First-principles data

ordered CdS0.5Se0.5 (space group R3m, no. 160); PET-OMAD-S (machine-learned potential); volume: 26.4 Å³ per atom
ordered Cd0.875Zn0.125Se (space group P3m1, no. 156), +3.6% shear, axes [11-20] and [0001]; HSE06@PBE; computed smallest valence-to-conduction band gap at the same k-point: 1.359 eV
ordered Cd1.5Hg1.5P2 (space group P-42m, no. 111); DFT (PBE); near-Fermi-level density of states (DOS, window half-width ≈ 0.2 eV): 0.285 states/eV per atom
BiMn2I (space group P3m1, no. 156); DFT (PBE) (remark: doubtful); nearest-neighbor distance averaged over all atoms: 2.895 angstrom
rutile TiO2 (space group P4_2/mnm, no. 136); GW (G0W0@PBE); computed band gap: 3.09 eV; vs measured: band gap 3.0 eV (rutile, bulk)
cubic perovskite SnPbO3 (space group Pm-3m, no. 221), under an applied pressure of 2 GPa; DFT-LDA; volume: 12.9 Å³ per atom; vs measured: SnPbO3 (Fd-3m) at ambient pressure: volume 15.39 Å³/atom (diffraction)
Ga2ScYN4 (space group P4/mmm, no. 123), lattice parameters set to YScAl2N4 values; DFT-LDA (remark: doubtful); near-Fermi-level density of states (DOS, window half-width ≈ 0.2 eV): 0.065 states/eV per atom
CdNb (space group Pmma, no. 51); DFT (PBE); near-Fermi-level density of states (DOS, window half-width ≈ 0.2 eV): 0.793 states/eV per atom; Fermi-surface average of vF: 3.754 10⁵ m/s